First-principles data

Calculations on Mn3Fe3SiP2 (space group P-62m) with GGA-PBE yield a net moment of 1.44 μB per atom.
With HSE, we obtain for Zn2Hf3Ta2O13 (space group P1, No. 1) a net moment of 0.00 μB per atom.
Calculations on KInTe2 (space group I4/mcm) with r2SCAN+rVV10 yield a net moment of 0.00 μB per atom.
With PBE0, we obtain for BaBiF5 (space group R3m, No. 160) a net moment of 0.00 μB per atom.
With GGA-PBEsol, we obtain for Zr5Sn3C (space group P63/mcm) a net moment of 0.00 μB per atom.
Calculations on Ca2PtAu (space group Fm-3m, No. 225) with r²SCAN yield a net moment of 0.00 μB per atom.
Calculations on CaN (space group R-3m, No. 166) with r²SCAN (remark: the magnetic order is undecided) yield a net moment of 0.00 μB per atom.
With r2SCAN+rVV10, we obtain for Hf2IrI2 (space group R-3m) a net moment of 0.00 μB per atom.
With r²SCAN, we obtain for Ba3MgTaNbO9 (space group P3m1, No. 156) a net moment of 0.00 μB per atom.
Calculations on MgFeSn2O6 (space group P1, No. 1) with r2SCAN+U yield a net moment of 0.00 μB per atom.
Calculations on FeMo2O4 (space group I4_1/amd, No. 141) with r2SCAN+U (remark: the magnetic order is undecided) yield a net moment of 0.00 μB per atom.
With GGA-PBE, we obtain for EuP2N4 (space group I-4, No. 82) a net moment of 1.00 μB per atom.
Calculations on LiAuS2 (space group C2/m, No. 12) with HSE yield a net moment of 0.00 μB per atom.
With r2SCAN+rVV10, we obtain for KRh2PS (space group Pnma, No. 62) a net moment of 0.00 μB per atom.
With GGA-PBE, we obtain for Ta2IrB6 (space group P-6m2) a net moment of 0.00 μB per atom.
Calculations on cobalt oxyhydroxide (space group Pa-3, No. 205) with r2SCAN+rVV10 yield a net moment of 0.00 μB per atom.
Calculations on Sr3Ga2O5Cl2 (space group I4/mmm, No. 139) with r²SCAN yield a net moment of 0.00 μB per atom.
Calculations on SrCdHf2O6 (space group Imm2, No. 44) with r2SCAN+rVV10 yield a net moment of 0.00 μB per atom.
With r²SCAN, we obtain for Ca3Al2As4 (space group C2/c, No. 15) a net moment of 0.00 μB per atom.
Calculations on Cs2NaOsO6 (space group Fmm2) with r²SCAN (remark: the magnetic order is undecided) yield a net moment of 0.00 μB per atom.
With r2SCAN+U+rVV10, we obtain for LiMnTiI6 (space group P312, No. 149) (remark: the magnetic order is undecided) a net moment of 0.00 μB per atom.
Calculations on GeSiTe3 (space group F-43m) with GGA-PBE yield a net moment of 0.00 μB per atom.
Calculations on zincblende manganese antimonide with r²SCAN yield a net moment of 2.00 μB per atom. When MnSb (P63/mmc) is measured, the saturation moment per atom is 1.75 μB.
Calculations on CsPdThCl7 (space group Pm, No. 6) with r2SCAN+rVV10 yield a net moment of 0.00 μB per atom.